Formula; Space group; measured; Theory; Remark; Formation energy [eV/atom]
NbPt2S5Se; P3m1; -; r²SCAN+D3(BJ); -; -0.71
Sn6Si3Ge; R3m; -; PET-OMAD-S (machine-learned potential); -; 0.11
BaHfSe₃; P1̄; -; HSE06 hybrid DFT; -; -1.84
RuPtNi₂Ge₂; P4mm; -; HSE06 hybrid DFT; doubtful: it includes the strain energy of another functional's geometry; -0.36
MgPd₂Zn; Cmmm; -; DFT (PBEsol); -; -0.64
RbAuS₂; P4/mbm; -; r2SCAN meta-GGA; -; -0.72
InAlO₃; Pmn2₁; -; SevenNet-0 (machine-learned potential); -; -2.10
MgZnCd2Se4; Cm; -; r2SCAN meta-GGA; -; -0.95
Sc₄PN₃; Pm3̄m; -; PET-OMat-S (machine-learned potential); -; -1.51
Ga3AlP3As; Cm; -; HSE06 hybrid DFT; doubtful: it includes the strain energy of another functional's geometry; -0.55
Ca₄Ir₃RhAg₂; Cm; -; r2SCAN meta-GGA; -; -0.34
Sr₃La₄O₉; R3; -; DFT (PBEsol); -; -3.11
Hf3ZrTa2Nb2Ge4; C2; -; r2SCAN meta-GGA; -; -0.68
NaMgCuSe₂; P2/c; -; DFT (PBEsol); -; -0.80
Au₃SnBiSb; Cmcm; -; DFT (PBEsol); -; -0.06
MoGeSi; Fdd2; -; GAM; -; -0.66
NbW₂Si₆; C222; -; DFT-LDA; doubtful: it includes the strain energy of another functional's geometry; -0.46
Si₅Ge₃; Cm; -; r2SCAN meta-GGA; -; 0.02
CsKAuAs; Ama2; -; HSE06 hybrid DFT; -; -0.53
Ta₂NbCN₂; Cm; -; r2SCAN meta-GGA; -; -1.01
TiHfCN; Pmm2; -; TM; -; -0.87
MgNb2Rh3; P4/mmm; -; r²SCAN+rVV10; -; -0.47
SrHfF₆; Fm3̄m; -; DFT (PBEsol); doubtful: two programs disagree under PBEsol; -3.86
cobalt hexafluorozirconate; R3̄; -; DFT-LDA; doubtful: it includes the strain energy of another functional's geometry; -3.09
wurtz-stannite AgCd₂GaS₄; -; -; DFT-LDA; doubtful: it includes the strain energy of another functional's geometry; -0.61
LiKSTe₄; I4̄; -; r2SCAN meta-GGA; -; -0.23
B₅P₃NSb; R3m; -; HSE06 hybrid DFT; doubtful: it includes the strain energy of another functional's geometry; 0.02
TaV₂Ru; F4̄3m; -; DFT (PBEsol); -; -0.24
RbNaCdO₂; C2/m; -; DFT (PBEsol); -; -1.16
scandium niobate; I4₁/a; -; MACE-MPA-0 (machine-learned potential); -; -3.13
MgCdInBi; Pmmm; -; mBEEF; -; -0.04
Ti₂Ga; P6₃/mmc; formation enthalpy -117 kJ/mol (give or take 0.015, by high-temperature direct synthesis calorimetry); HSE06 hybrid DFT; doubtful: it includes the strain energy of another functional's geometry; -0.44